Calculated properties

Within PBEsol+D3, As1 In1 S3 Se1 (space group No. 1) is found to have a computed band gap of 1.64 eV.
Within r2SCAN, Mg1 Nb1 Ni2 (space group No. 225) is found to have a longitudinal acoustic velocity (polycrystalline average) of 5.805 km/s, a polycrystalline shear wave velocity of 2.886 km/s and a θD from the mean sound velocity of 401.2 K.
vacancy-ordered double perovskite potassium chlorostannate (space group No. 225) was studied in PBEsol, where its Poisson's ratio νH in the Hill approximation equals 0.284, its longitudinal acoustic velocity (polycrystalline average) equals 3.040 km/s, its polycrystalline shear wave velocity equals 1.670 km/s and its θD from the mean sound velocity equals 184.5 K.
C3H6NSb (space group C2/c) (at 2 GPa) was studied in DD-RSH-CAM, where its computed direct gap Eg,dir equals 5.319 eV.
WCl3Br (space group C2/m) (at 0.5 GPa) was studied in r2SCAN+D3(BJ), where its lattice constant a equals 11.93 Å, its cell length b equals 6.589 Å, its lattice parameter c equals 7.970 Å, its density equals 5.169 g/cm3, its ⟨dNN⟩ equals 2.378 Å and its d_min(Br–first shell) equals 2.652 Å.
Experimentally, HfSi (Pnma) has a = 6.889, b = 3.772, c = 5.223 Å (diffraction, on the paper's own axes) and a density of 10.27 g/cm³ (FeB type). FeB-type hafnium monosilicide was studied in r2SCAN, where its lattice constant a equals 6.862 Å, its cell length b equals 3.770 Å, its lattice parameter c equals 5.221 Å, its density equals 10.16 g/cm3, its ⟨dNN⟩ equals 2.575 Å and its shortest Hf nearest-neighbor distance equals 2.700 Å.
LaAgGe2Al (space group I-4m2) was studied in r2SCAN, where its heat of formation equals -0.49 eV atom⁻¹.
O1 Sc4 (space group No. 64) (+1.2% [001]/[010] shear strain) was studied in PBEsol, where its density of states within about 0.2 eV of the Fermi energy equals 1.583 states/eV per atom, its total energy per atom referenced to zero strain equals 0.329 meV atom⁻¹ and its shear stress τ equals 0.486 GPa.
Within PBEsol, ZrRh4Ga3 (space group R-3m) (+2% biaxial strain in the (0001) plane) is found to have a density of states within about 0.2 eV of the Fermi energy of 0.604 states/eV per atom, a total energy per atom referenced to zero strain of 10.47 meV atom⁻¹ and an average in-plane normal stress (+ tensile, − compressive) of 6.022 GPa.
Ba2Fe2O7 (space group Fd-3m) (on the lattice of Ba2Ru2O7) was studied in r2SCAN (remark: doubtful: the cells may be in different spin or electronic states, so their differences needn't come from the stated change), where its density of states within about 0.4 eV of the Fermi energy equals 0.478 states/eV per atom, its spin polarization P close to the Fermi level equals 56.43 % and its largest atomic spin magnetic moment equals 3.055 μ_B.
PbZrO3 (space group Amm2) (+1.5% uniaxial strain along [001], other dimensions held) was studied in r2SCAN, where its computed band gap equals 3.13 eV.
Within HSE06+D3(BJ), Ga4 S3 Se1 (space group No. 8) is found to have a computed direct gap Eg,dir of 2.211 eV.
Experiment gives PbSnO3 (Fd-3m) a band gap of 2.8 eV (powder, UV-vis diffuse reflectance). Within HSE06, cubic perovskite lead metastannate (space group No. 221) is found to have a computed direct gap Eg,dir of 4.168 eV and a median of the energy distribution of optical transitions of 7.725 eV.
Within vdW-DF-cx, Co1 Cu1 Ti1 (space group No. 129) (remark: doubtful: it includes the strain energy of another functional's geometry) is found to have a total energy with respect to the Cmcm structure of 76.74 meV atom⁻¹.
Cs3 H4 Li1 Pd2 (space group No. 38) was studied in PET-MAD-S 1.6+D3(BJ) (machine-learned potential), where its volume equals 23.1 Å³ per atom.
Pb5S3Se2 (space group Immm) was studied in HSE06 (remark: doubtful), where its directional harmonic mean hole mass ⟨1/mh*⟩⁻¹ equals 0.124 m₀.